Calculated properties

Ba2Pd6InB (barium palladium indium boride) (Fm-3m) by r²SCAN => crystallographic density Dx 7.98 g/cc, E_hull (compound itself excluded from the hull) 179 meV/atom, cohesive energy (E_coh) 4.15 eV/atom, density of states at the Fermi level 0.46 per eV per atom
Mn4Fe4F25 (P1) by a test of r2SCAN+U's magnetic order (no splitting calculated) => average altermagnetic spin splitting (HSE06) 0.000 eV
Sc2Ta2N (P4/nmm) by r²SCAN => V/N 16.6 Å³/atom
CaSnC2O6 (Pbca) by r²SCAN => magnetic moment 0.00 Bohr magnetons per atom
intermetallic Ba3Sn3Bi4 (P2_1/m) by r²SCAN => E_form -0.63 eV/atom
Ti3MgLi2Sb2Te3 (P6_3mc) by r²SCAN => largest site-resolved magnetic moment 1.24 Bohr magnetons, saturation magnetization 0.00 T, absolute spin polarisation at the Fermi level 0.00 %, energetic preference for ferromagnetism over the lowest-lying alternative ordering -49 meV per magnetic atom
Ga2AlB3 (gallium aluminum boride) (C2/m) by r²SCAN => V/N 12.6 Å³/atom
sapphire (alumina) by first-order quasi-harmonic phonons in HSE06 (with r2SCAN's k-mesh correction) => quasi-harmonic atomic volume at 300 K (HSE06) 8.56 Å³/atom, HSE06 share of the thermal expansion from γ > 0 modes offset by γ < 0 modes at 300 K 0.00 %; vs measured: volume = 8.50 Å³/atom (diffraction)
PbIn2S4 (lead indium sulfide) (Cmcm) by HSE => computed band gap 1.10 eV
Ba3Ir2O9 (barium iridium oxide) (P6_3/mmc) by HSE => computed band gap 2.15 eV
MgV2Se4 (magnesium vanadium selenide) (Cm) by r2SCAN+rVV10 => magnetic moment 0.57 Bohr magnetons per atom
AgNiPS4 (P21/c) by r2SCAN+rVV10 => E_form -0.30 eV/atom